Simulation summary

crystal & symmetry & system & expt. & method & remark & result \\
\hline
PbVCSn & P3m1 & on the lattice of PbSiCSn & - & PBE & - & total magnetic moment per atom 0.34 μB per atom \\
Y2HfTiO7 & Cm, #8 & +1% biaxial strain in the (100) plane & - & PBEsol & - & unit-cell parameter a 6.690 Å; b 9.487 Å; length of lattice vector c 5.435 Å; crystal density 5.060 g cm⁻³; average nearest-neighbor distance ⟨dNN⟩ 1.944 Å; minimum distance from Hf to its nearest neighbors 1.954 Å \\
PtO2 & - & freestanding sheet & - & r2SCAN & - & electron affinity (EA) 5.31 eV \\
W2V2Ge3Si5 & Pm, #6 & - & - & PET-MAD-S 1.6 (machine-learned potential) & - & bulk elastic modulus 178 GPa \\
CuSbOSe & R3m & - & - & WC & - & mean atomic volume 18.7 A^3/atom \\
Na6SiWO8 & P2 & +1% biaxial strain in the (100) plane & - & PBEsol & - & first-shell W bond distance (max.) 1.879 Å; strain component in the direction normal to (100) -0.509 % \\
Mg3Cd4O7 & R3m, #160 & - & - & MACE-MPA-0 (machine-learned potential) & - & mean atomic volume 14.9 A^3/atom \\
TiVSi & R3m, #160 & - & - & rev-vdW-DF2 & doubtful: it includes the strain energy of another functional's geometry & formation energy per atom -0.07 eV atom⁻¹ \\
C & R-3m, #166 & -0.8% biaxial strain in the (0001) plane & unstrained C (Fd-3m): volume 5.67 Å³/atom (323 K, diffraction) & rev-vdW-DF2 & - & mean atomic volume 8.9 A^3/atom \\
InNa2AgO2 & I4mm, #107 & - & - & PBEsol & doubtful & isotropic shear modulus μ (Hill approximation) 13.00 GPa; modulus of elasticity (Hill average) 35.20 GPa; elastic constant C11 79.34 GPa; elastic constant C12 14.76 GPa; elastic constant C13 27.20 GPa; elastic constant C33 64.96 GPa \\
KTlTeCl6 & P42/mmc, #131 & at 4.5 GPa & - & LDA & - & unit-cell parameter a 6.637 Å; length of lattice vector c 9.382 Å; crystal density 4.691 g cm⁻³; average nearest-neighbor distance ⟨dNN⟩ 2.665 Å; minimum distance from K to its nearest neighbors 3.312 Å; first-shell K bond distance (max.) 3.321 Å \\
MgO & F-43m & - & MgO (Fm-3m): volume 9.34 Å³/atom (diffraction) & rSCAN & - & mean atomic volume 11.9 A^3/atom \\
Al4ZrC4 & P-3m1, #164 & -1% uniaxial strain along [1-100] & - & PET-MAD-S 1.6 (machine-learned potential) & - & mean atomic volume 11.8 A^3/atom \\
Pb2BiNbO6 & Amm2, #38 & - & - & AM05 & - & hole effective mass (harmonic mean over directions) 0.609 m0 \\
Ga2TeSe & P-6m2 & - & GaTe0.5Se0.5 (alloy, monoclinic, C2/m): band gap 1.8 eV (nanostructure, photoluminescence) & HSE06@PBE & - & computed direct gap Eg,dir 0.675 eV \\
PdNiSn2 & Pmn21, #31 & - & - & BLYP & - & density of states within about 0.2 eV of the Fermi energy 0.282 states/eV per atom \\
Ag2Cu3InSn2 & Pm, #6 & +2% uniaxial strain along [010] & - & PBE & - & unit-cell parameter a 5.100 Å; b 4.484 Å; length of lattice vector c 6.731 Å; crystal density 8.332 g cm⁻³; average nearest-neighbor distance ⟨dNN⟩ 2.712 Å; minimum distance from Sn to its nearest neighbors 2.722 Å \\
tetragonal BaTiO3 & - & +1% uniaxial strain along [001], other dimensions held & unstrained BaTiO3 (tetragonal, P4mm): smallest direct gap 3.05 eV (single crystal, 298 K, from k^2 extrapolation, optical absorption edge) & GW (G0W0 from LDA) & - & computed direct gap Eg,dir 3.987 eV \\
ordered AlP0.875As0.125 & R3m, #160 & - & - & PBE & - & mean atomic volume 21.2 A^3/atom \\
hcp Ag & - & - & - & PBE & - & density of states within about 0.2 eV of the Fermi energy 0.288 states/eV per atom; average band velocity magnitude at EF 12.96 10⁵ m/s \\
W2MoTaN4 & P3m1, #156 & -3.6% uniaxial strain along [1-100] & - & PBE & - & density of states within about 0.2 eV of the Fermi energy 0.311 states/eV per atom; E_strain 23.45 meV per atom; applied uniaxial stress (σ > 0 for tension) -20.89 GPa \\
NbTi & Pm-3m, #221 & - & - & SCAN & - & density of states within about 0.2 eV of the Fermi energy 1.959 states/eV per atom; average band velocity magnitude at EF 3.902 10⁵ m/s \\
Fe2Mn & I4/mmm, #139 & -4.5% uniaxial strain along [110] & - & PBEsol & doubtful & mean atomic volume 10.4 A^3/atom \\
Ru2RhNi & P3m1, #156 & - & - & PET-OMat-S (machine-learned potential) & - & mean atomic volume 13.2 A^3/atom \\
Ti3PtSi4 & Pm, #6 & - & - & r2SCAN & - & density of states within about 0.2 eV of the Fermi energy 0.571 states/eV per atom \\
In3Ga2AlN6 & P3m1, #156 & - & - & WC & - & computed bandgap energy 0.37 eV \\
Cu4PtNi2Al & R-3m, #166 & - & - & PBEsol & - & mean atomic volume 11.9 A^3/atom \\
MoVF6Cl2 & Fm-3m, #225 & - & - & PET-OMat-S (machine-learned potential) & not the ground state & mean atomic volume 14.2 A^3/atom \\
ordered Cd0.5Zn0.5O & P3m1, #156 & - & - & r2SCAN & doubtful: it includes the strain energy of another functional's geometry & formation energy per atom -1.35 eV atom⁻¹ \\
CeHgSn & P63mc, #186 & - & - & SevenNet-l3i5 (machine-learned potential) & without LO-TO splitting & highest phonon wavenumber at q = 0 (without LO–TO splitting) 112 cm-1 \\
SnGeSb4Te8 & - & sheet & - & HSE06 & - & computed bandgap energy 0.81 eV \\
GaAl2N3 & P3m1, #156 & -0.5% biaxial strain in the (0001) plane & GaAl2N3 (alloy, P63mc): band gap 4.87 eV (film, optical transmittance and reflectance) & PBE0@PBE & - & computed bandgap energy 4.99 eV \\